DFT results

| Formula | Symmetry | System | Method | Remark | Result | observed |
|---|---|---|---|---|---|---|
| TaWSe2Te2 | P3m1, #156 | neutral tellurium interstitial (Te_i), relative to the pure elements, supercell of 24 atoms | rev-vdW-DF2 | doubtful: the cells may differ in a second way, such as a distortion that only some of them made, so their differences needn't come from the stated change | defect formation energy 2.74 eV | - |
| HfSnS2Se2 | Pm, #6 | isolated sheet, 1-layer-thick film | PET-OMat-S+D3(BJ) (machine-learned potential) | - | energy of formation -0.85 eV/atom | - |
| 4H-SnS2 | - | isolated sheet, 4 layers thick | CHGNet 0.3.0+D3(BJ) (machine-learned potential) | - | cleavage energy 0.37 J/m2 | - |
| ordered Ga0.5Al0.5N | - | film with its surfaces parallel to the (11-20) planes, thickness ≈ 8 Å, In substituted for the outermost Al | LDA | - | ionization energy 5.84 eV | - |
| InGa2As3 (100) | Imm2, #44 | slab thickness = 6.1 Å | HSEsol | - | electron affinity 4.57 eV | - |
| Hf2Zr3MoN6 | Pm, #6 | - | PBEsol | - | lattice constant a 3.093 Å; lattice constant b 5.466 Å; lattice constant c 8.154 Å | - |
| Ti3NiO6 | R3, #146 | magnesium atom occupying a titanium lattice site (Mg_Ti) (site 3 of 3), substituted fraction x = 1/12 | PBE | - | net spin moment of the cell 2 μB; largest spin moment on one atom 1.105 μB | - |
| monoclinic HfO2 (001) | P21/c, #14 | slab thickness = 7.8 Å | HSEsol | doubtful: the cells may differ in a second way, such as a distortion that only some of them made, so their differences needn't come from the stated change | ionization energy 8.40 eV | - |
| MnFeNi2 | I-4m2 | (100) surface, 3.6 Å film | PBE | doubtful | spin polarisation near the Fermi level -62.98 % | - |
| GaAl2N2As (100) | I-4m2, #119 | slab thickness = 5.1 Å | r²SCAN | - | work function 3.85 eV | - |
| MgCd4HgSe3S3 | Cm, #8 | - | SevenNet-0 (machine-learned potential) | - | bulk modulus 47 GPa | - |
| ordered W0.5Mo0.5S2 | Pmma, #51 | isolated sheet, 1-layer-thick film | LDA | - | calculated band gap 1.78 eV | W0.5Mo0.5S2 (alloy, P63/mmc): optical gap 1.87 eV (1 layer, reflectance contrast at room temperature) |